DFT-PBE predicts that a free-standing 2D crystal of WMoS4 (under an in-plane biaxial strain of -1%) has an ionization energy of 5.76 eV.
DFT-PBE gives Os2AuZn4Ga (space group R-3m) a formation energy of 0.26 eV per atom.
HSE06@PBE predicts that Ga3AlO6 (space group Cm) (+1.6% biaxial strain in the (001) plane) has a calculated smallest direct gap of 4.351 eV. Experiment gives Al0.5Ga1.5O3 (alloy, monoclinic beta, C2/m) a band gap of 5.15 eV (film, XPS energy loss onset).
DFT-PBE predicts that Mn2OSe (space group R-3m) (at 5 GPa) has a magnetic moment of 1.97 μB per atom.
LDA (VWN) predicts that CoPt2Ni (space group Cm) has a magnetic moment of 0.77 μB per atom.
DFT-r2SCAN predicts that TiSiO4 (titanium orthosilicate) (space group Imm2) (remark: doubtful) has an electron effective mass of 5.32 electron masses.
DFT-PBEsol gives HgMgSeTe (space group R3m) (shear strain of +4.5% between the [11-20] and [0001] directions) an energy relative to the unstrained cell of 2.148 meV/atom and a shear stress of 0.504 GPa.
PET-OMat-S (machine-learned potential) gives hcp aluminium (space group P6_3/mmc) ((0001) biaxial strain, ε = -1%) (remark: without LO-TO splitting) a highest zone-center phonon of 279 cm⁻¹.
MACE-MPA-0+D3(BJ) (machine-learned potential) predicts that ScYAl2O6 (space group Imm2) has a formation energy of -3.49 eV per atom.
PBE0 gives Ga4SbAs3 (space group P-43m) a calculated smallest direct gap of 1.306 eV. In experiments on GaAs0.75Sb0.25 (alloy, F-43m), the band gap is 1.08 eV (film, 300 K, photoemission).
PET-MAD-S 1.6 (machine-learned potential) gives CuGa2SnN4 (space group P-6m2) a bulk modulus of 179 GPa.
Stillinger-Weber (force field) predicts that Cd2ZnS3 (space group P3m1) has a shear modulus (Hill average) of 40.08 GPa, a Young's modulus (Hill average) of 101.7 GPa, an elastic constant C11 of 133.4 GPa, an elastic constant C12 of 45.29 GPa, an elastic constant C13 of 42.70 GPa and an elastic constant C33 of 133.3 GPa.
DFT-PBE predicts that In4Ga3As7 (space group R3m) (ordered R3m structure with 14% unlike-atom pairs) has an energy relative to the R3m order with 29% unlike pairs of -0.398 meV/atom.
DFT-PBE gives Na2CdSi (space group F-43m) (remark: without LO-TO splitting) a highest zone-center phonon of 203 cm⁻¹.
DFT (LDA) predicts that HfTa2TiSi4 (space group Pmmm) (at p = 10 GPa) has a volume of 14.4 Å³ per atom.
DFT-PBE gives Cd3S2Se (space group I-4m2) (remark: without LO-TO splitting) a highest zone-center phonon of 267 cm⁻¹.
DFT-PBE gives cubic Cs3Sb (space group Fm-3m) (-1% uniaxial strain along [110]) a volume of 50.6 Å³ per atom.
DFT-r2SCAN gives α-cobalt metal (space group P6_3/mmc) a density of states within about 0.2 eV of the Fermi level of 0.745 states/eV per atom, a mean Fermi velocity of 4.122 10⁵ m/s, a spin polarisation near the Fermi level of -68.85 % and a largest spin moment on one atom of 1.909 μB. As measured, Co (P63/mmc) has an ordered moment of 1.71 μB (powder, for Co).
DFT-PBE gives CdHgAsI (space group R3m) (-2% biaxial strain in the (0001) plane) an energy relative to the unstrained cell of 7.605 meV/atom and a mean in-plane stress, positive in tension of -1.692 GPa.
DFT-PBE gives a free-standing 2D crystal of PbCl2 (lead dichloride) a calculated band gap of 3.08 eV.
HSE06@PBE gives PbWO5 (space group Pm) a calculated band gap of 1.56 eV.
DFT-PBEsol gives TaNbC (space group P3m1) ((11-20) biaxial strain, ε_∥ = +3%, ε_⊥ = 0) a mean distance to the nearest neighbour of 2.197 Å, a shortest distance from Ta to its first shell of neighbours of 2.192 Å and a longest distance from Ta to its first shell of neighbours of 2.224 Å.
DFT-PBEsol predicts that Cu3PSe4 (copper selenophosphate) (space group Pmn2_1) ((100) biaxial strain, ε = +0.5%) has an energy relative to the unstrained cell of 0.360 meV/atom and a mean in-plane stress, positive in tension of 0.647 GPa.
DFT-PBE gives CdZnSe2 (space group P-4m2) a volume of 26.8 Å³ per atom.